NiTi2 [I4/mmm, No. 139]
functional: r2SCAN
resistivity times mean free path, ρλ (in the basal plane): 9.327 10⁻¹⁶ Ω m²
resistivity times mean free path, ρλ (along c): 12.40 10⁻¹⁶ Ω m²

K2MgCdAs2 [P-4m2]
functional: PBEsol
elastic constant C33: 42.51 GPa
elastic constant C44: 13.97 GPa
Poisson's ratio (Hill average): 0.236
longitudinal speed of sound in a polycrystal: 3.760 km/s
transverse speed of sound in a polycrystal: 2.210 km/s
elastic Debye temperature: 244.6 K

CdCaBaS3 [Cmcm, No. 63]
functional: PBEsol
volume: 24.9 Å³/atom

VNbTa2N4 [Pmm2, No. 25]
functional: PET-OMat-S (machine-learned potential)
shear modulus (Hill average): 219.6 GPa
Young's modulus (Hill average): 538.8 GPa
Poisson's ratio (Hill average): 0.227
longitudinal speed of sound in a polycrystal: 7.469 km/s
transverse speed of sound in a polycrystal: 4.438 km/s
elastic Debye temperature: 669.0 K

Sn2Mg2P3Sb [C2, No. 5]
functional: PBEsol
formation energy: -0.23 eV/atom

PtNiAl2 [Fm-3m]
functional: BLYP
volume: 14.2 Å³/atom

Ru4AlTa [F-43m, No. 216]
functional: HSE06
volume: 14.8 Å³/atom

Pd3Co2CuIn6 [R-3]
functional: SevenNet-l3i5 (machine-learned potential)
remark: without LO-TO splitting
highest zone-center phonon: 180 cm-1

PdV [P4/mmm, No. 123]
functional: HSE06
remark: without LO-TO splitting
highest zone-center phonon: 250 cm-1

phosphorus (P) [P2/m, No. 10]
functional: OFR2
remark: doubtful: the gap is so narrow that the bands may be crossed or inverted
computed band gap: 0.06 eV
lab value: P (black phosphorus (orthorhombic), Cmce): band gap = 0.33 eV (4.4 K, scanning tunneling spectroscopy)

dolomite (MgCaC2O6)
functional: HISS
lowest optical phonon at the zone centre (negative if imaginary): 162.8 cm⁻¹

rhombohedral barium titanate, +2.25% uniaxial strain along [11-20]
functional: optB88-vdW
energy relative to the unstrained cell: 2.160 meV/atom
uniaxial stress, positive in tension: 2.825 GPa